Task: estimate the DFT-LDA result for neutral In_Ga in InGaAl2N4 [I-4] (40-atom supercell, referenced to the pure elements).
Answer: formation energy 1.31 eV

Q: What does SCAN give for CdBe4Au3 [R3]?
A: The density of states within about 0.4 eV of the Fermi level is 0.180 states/eV per atom.

Task: estimate the DFT (PBE) result for P_C (next to 1 Hf and 3 Si) in HfSiC2 [P3m1] (1 in every 18 substituted) (remark: doubtful: it includes the strain energy of another functional's geometry).
Answer: substitution energy -0.89 eV

Q: What does DFT (PBE) give for the YSc2N3(1 1 0) surface [I4/mmm] (thickness t = 6.9 Å) (remark: doubtful: it includes the strain energy of another functional's geometry)?
A: The surface energy is 0.93 J/m2.

Q: What does DFT (PBEsol) give for neutral v_Si (10-fold site) in IrCoSi4 [R-3m] (24 atoms per supercell)?
A: The density of states within about 0.4 eV of the Fermi level is 0.437 states/eV per atom.

Q: What does DFT (PBEsol) give for FeMoSi2 [P21]?
A: The net magnetic moment is 0.07 μB/atom.

Task: estimate the r2SCAN meta-GGA result for As_P in Zn2PBr [P3m1] (1 in every 9 substituted).
Answer: substitution energy 0.16 eV

Task: estimate the DFT (PBEsol) result for Sb_S in a sheet of Pt3SSe5 (1 in every 4 substituted).
Answer: lattice constant a 6.377 Å, height between the outermost atoms 2.960 Å, mean distance from the doped site to its 3 nearest neighbours 2.648 Å and change in area per atom 0.591 %

Q: What does PET-OMat-S (machine-learned potential) give for PtNiSi2 [P4mm]?
A: The volume is 13.3 Å³/atom.

Task: estimate the DFT (PBE) result for neutral v_Pt in Pt2AgZn [Pmmm] (32-atom supercell at +1% (100) epitaxial strain, {100} in tetragonal indexing).
Answer: density of states within about 0.4 eV of the Fermi level 0.379 states/eV per atom

Q: What does PET-OMat-S (machine-learned potential) give for FeCo2Pd [P4mm]?
A: The volume is 12.3 Å³/atom.

Task: estimate the rev-vdW-DF2 result for neutral v_W (next to 3 S and 3 Te) in W2SSeTe2 [P3m1] (24-atom supercell, referenced to the pure elements).
Answer: formation energy 3.13 eV

Q: What does DFT (PBEsol) give for PbF2 [Fm-3m]?
A: The lattice constant a is 5.893 Å, the density is 7.959 g/cm³, the mean distance to the nearest neighbour is 2.552 Å and the shortest distance between two atoms is 2.552 Å.
In the lab, it shows a = 5.931 Å (diffraction) and a density of 7.762 g/cm³ (CaF2 type, powder, 310 K, X-ray diffraction).

Q: What does DFT (PBEsol) give for Mg2Zn2S3Se [Pmm2]?
A: The volume is 21.6 Å³/atom.

Task: estimate the DFT-LDA result for a neutral Ga vacancy (site 2 of 3) in InGa3S4 [P3m1] (32-atom cell, from the pure elements) (remark: doubtful: it includes the strain energy of another functional's geometry).
Answer: formation energy 3.49 eV

Task: estimate the mBJ result for Al10InGaN12 [C2/m] (remark: doubtful).
Answer: mean electron effective mass 0.42 m_e